Calculated properties

Task: estimate the PET-OMat-S (machine-learned potential) result for Ag₄Au₅Cu [P2/m].
Answer: shear modulus (VRH average) 21.19 GPa, modulus of elasticity (Hill average) 59.82 GPa, VRH Poisson's ratio 0.411, aggregate compressional wave velocity VP 3.145 km s⁻¹, transverse sound velocity vt of the polycrystalline aggregate 1.221 km s⁻¹ and Debye temperature derived from elastic moduli 159.4 K

Q: What does rVV10 give for Ag₂PdHg₂Cl₈ [C2/m]?
A: The harmonic average of the effective mass of holes over crystal directions is 1.211 m_0.

Q: What does DFT-r2SCAN give for La₂Fe₂Al₂C [C2/m]?
A: The DOS within ~0.2 eV of EF is 0.605 states/eV per atom.

Task: estimate the DFT-PBEsol result for Fe₅CoPd₂Ni₂ [P4/mmm] (-2% biaxial strain in the (001) plane).
Answer: DOS within ~0.2 eV of EF 0.828 states/eV per atom, spin polarization ratio near the Fermi energy -52.00 %, largest local magnetic moment (spin contribution) 2.849 μ_B and mean in-plane stress σ∥ (positive = tensile) -4.449 GPa

Task: estimate the DFT-r2SCAN result for Sc₅Co₄Pb [P4/mmm] (remark: doubtful).
Answer: average volume per atom 17.4 Å³/atom

Q: What does DFT-HSE06 give for 2H-YCuO2 [P63/mmc] (-3% biaxial strain in the (0001) plane)?
A: The strain perpendicular to the (0001) plane is 1.840 %.

Q: What does MACE-MPA-0 (machine-learned potential) give for In₂CoNiBi₂ [R3m]?
A: The shear modulus (VRH average) is 28.82 GPa, the modulus of elasticity (Hill average) is 75.31 GPa, the second-order elastic constant C11 is 101.1 GPa, the second-order elastic constant C12 is 43.47 GPa, the second-order elastic constant C13 is 50.12 GPa and the second-order elastic constant C33 is 94.25 GPa.

Task: estimate the r2SCAN+D3(BJ) result for C₁₁H₁₂FIN₄O₃ [P1] (at 2 GPa).
Answer: first-shell C bond distance (max.) 1.429 angstrom and (V − V0)/V0 -10.33 %

Task: estimate the PET-OMat-S (machine-learned potential) result for CaWO4 [R-3m].
Answer: average volume per atom 11.7 Å³/atom
As measured, CaWO4 (I41/a) has a volume of 13.02 Å³/atom (298 K, diffraction).

Task: estimate the SevenNet-l3i5 (machine-learned potential) result for Cu₂CdSnSeS₃ [P1].
Answer: E_f -0.41 eV atom⁻¹

Q: What does HSE12s give for LiBi2NbO6 [R3] (R3 order with 50% unlike pairs)?
A: The threshold energy for strong absorption (10 per micrometer) is 4.086 eV, the R(589 nm) is 19.39 %, the RI at 589 nm is 2.574, the extinction coefficient k at 589 nm is 0.000, the RI at 193 nm is 2.514 and the extinction coefficient k at 193 nm is 1.882.

Task: estimate the DFT-HSE06 result for FeO [P63/mmc] (spins parallel) (remark: doubtful: the run may have ended in a false, metastable or unconverged electronic or spin state).
Answer: computed energy gap 0.00 eV